Simulation summary

formula & space group & system & method & remark & result & experimental value \\
\hline
β-GaSe & P63/mmc, #194 & Bi(Se) center, 1-in-16 replacement & optB86b-vdW & doubtful & calculated largest energy gap near the Fermi level 0.525 eV & undoped GaSe (P63/mmc): band gap = 2.0 eV \\
theta-Al2O3 & C2/m & Sc substituting for Al (6-fold site), 1 in 24 & DSH & - & calculated largest energy gap near the Fermi level 8.559 eV; calculated ε(lowest unoccupied) − ε(highest occupied) 8.559 eV & undoped Al2O3 (θ, C2/m): band gap = 7.4 eV \\
RbAgO2 & Cmcm & P substituting for O, 1 in 16 & HSE06 & - & calculated largest energy gap near the Fermi level 2.208 eV; calculated ε(lowest unoccupied) − ε(highest occupied) 2.208 eV; net spin magnetization integrated over the cell 1 Bohr magnetons; highest spin magnetic moment among all atomic sites 0.478 Bohr magnetons & - \\
Ga2B2P3Sb & P1, #1 & Se(P) center (site 2 of 6), 1-in-12 replacement & r²SCAN & - & calculated largest energy gap near the Fermi level 0.692 eV; calculated ε(lowest unoccupied) − ε(highest occupied) 0.000 eV & - \\
Te2SeO7 & - & V substituting for Te in a sheet, 1 in 8 & HSE06 & - & calculated largest energy gap near the Fermi level 3.253 eV; calculated ε(lowest unoccupied) − ε(highest occupied) 3.253 eV; net spin magnetization integrated over the cell 1 Bohr magnetons; highest spin magnetic moment among all atomic sites 0.788 Bohr magnetons & - \\
In4Al2NP5 & Pm & neutral P interstitial, 24-atom cell & HSEsol & - & calculated largest energy gap near the Fermi level 0.592 eV; calculated ε(lowest unoccupied) − ε(highest occupied) 0.592 eV; net spin magnetization integrated over the cell 1 Bohr magnetons; highest spin magnetic moment among all atomic sites 0.153 Bohr magnetons & - \\
orthorhombic perovskite YbCrO3 & - & - & r2SCAN0 & - & calculated largest energy gap near the Fermi level 5.679 eV; calculated ε(lowest unoccupied) − ε(highest occupied) 5.679 eV; highest spin magnetic moment among all atomic sites 2.439 Bohr magnetons & ordered moment = 2.8 μB (orthorhombic perovskite, for Cr, neutron diffraction) \\
Bi4As2S3 & P-3m1, #164 & neutral As(Bi) center (3-fold site), 36-site supercell & CAM-B3LYP & doubtful: the k-mesh, or the interpolation on it, may be too coarse & calculated largest energy gap near the Fermi level 2.864 eV; calculated ε(lowest unoccupied) − ε(highest occupied) 2.864 eV & - \\